Computed values

formula & space group & case & method & remark & volume [Å³ per atom] & observed \\
\hline
NiO6Sr2Te & I4/m & +0.5% uniaxial strain parallel to [001] & PBE & not the ground state & 12.8 & unstrained NiO6Sr2Te (C2/m): volume = 12.34 Å³/atom (diffraction) \\
anhydrite (CaSO4) & Cmcm & +1% biaxial strain in the (100) plane & optB88-vdW & - & 13.0 & unstrained CaSO4 (Cmcm): volume = 12.72 Å³/atom (diffraction) \\
InLuN2 & P4/mmm & - & PBE & - & 13.3 & - \\
YRh2 & Fd-3m & -0.75% biaxial strain in the (001) plane & CHGNet 0.3.0 (machine-learned potential) & - & 18.0 & unstrained YRh2 (Fd-3m): volume = 17.29 Å³/atom (diffraction) \\
Mo4Ti & R-3m & under 2 GPa pressure & PBEsol & - & 15.6 & - \\
Fe2GeS2Se & Pc & -0.8% uniaxial strain along [001] & PET-OMAD-S (machine-learned potential) & - & 14.0 & - \\
As6Ga5In & P3m1 & - & GFN1-xTB (tight binding) & - & 24.2 & - \\
Eu3Ga2La3O10 & Fmm2 & - & r²SCAN & - & 14.4 & - \\
GaAlAs2 & P3m1 & - & CHGNet 0.3.0 (machine-learned potential) & - & 23.7 & - \\
Co2NiPtSi4 & Pm & biaxially strained by +2% in the (010) plane & PET-OMat-S (machine-learned potential) & - & 12.9 & - \\
spinel MnSc2Se4 & - & - & PET-OMat-S (machine-learned potential) & - & 24.8 & - \\
Ge2SbScTe5 & P3m1 & under 4 GPa pressure & LDA & - & 26.0 & - \\
Cr9Mg2Sm & P4/mbm & - & PBE & - & 14.8 & - \\
CuFeIr4Se8 & F-43m & - & PBE & not the ground state & 20.4 & - \\
B3N5Sb2 & R3m & under 5 GPa pressure & PBEsol & - & 9.2 & - \\
ordered Hf0.75Zr0.25Se2 & C2/m & - & LDA & - & 23.7 & - \\
CoTa & Pm-3m & - & WC & - & 14.1 & - \\
CoRe4Ta9 & P6_3/mmc & - & PBE & - & 17.3 & - \\
Sb2Se2Te & R3m & - & optB88-vdW & - & 30.4 & volume = 28.79 Å³/atom (diffraction) \\
ordered Mg0.25Cd0.5Hg0.25S & P1 & P1 ordered phase, 67% dissimilar pairs & PBEsol & - & 24.4 & - \\
CsCl-type LaHg & Pm-3m & - & r²SCAN & - & 29.7 & volume = 28.25 Å³/atom (diffraction) \\
Ge6Nb5Ti5 & Amm2 & +3.6% uniaxial strain parallel to [100] & CHGNet 0.3.0 (machine-learned potential) & - & 17.3 & - \\
F6K3Ni & P-1 & - & PBE+U & - & 16.9 & - \\
AgAlCu & C2/m & biaxially strained by -1.5% in the (001) plane & EAM (force field) & doubtful: it relaxed to a cell whose proportions differ from the given one's by over 8% & 15.2 & - \\
ordered Na3.5Li0.5B2O5 & P1 & biaxially strained by +1% in the (001) plane & SevenNet-l3i5 (machine-learned potential) & - & 11.7 & - \\
La2GaAlO6 & P4/mmm & at 2.5 GPa & PET-MAD-S 1.6 (machine-learned potential) & - & 11.1 & - \\
rock salt NZr & Fm-3m & biaxially strained by -1.5% in the (001) plane & RPBE & - & 12.0 & unstrained NZr (Fm-3m): volume = 11.99 Å³/atom (diffraction) \\
Cu2O & Pn-3m & +3% uniaxial strain along [111] & PBE & - & 13.4 & unstrained Cu2O (Pn-3m): volume = 12.97 Å³/atom (diffraction) \\
Si4VW & C2/m & +2% uniaxial strain parallel to [010] & PBEsol & - & 13.0 & - \\
ordered MoS0.5Se1.5 & P-3m1 & P-3m1 ordered phase, 20% dissimilar pairs & r2SCAN+D3(BJ)-ATM & - & 20.1 & - \\
A15 Nb3Sb & - & +2% uniaxial strain parallel to [110] & PBE & - & 18.6 & unstrained Nb3Sb (Pm-3n): volume = 18.24 Å³/atom (diffraction) \\
Fe2N & P-31m & - & PBE & - & 9.4 & volume = 9.75 Å³/atom (diffraction) \\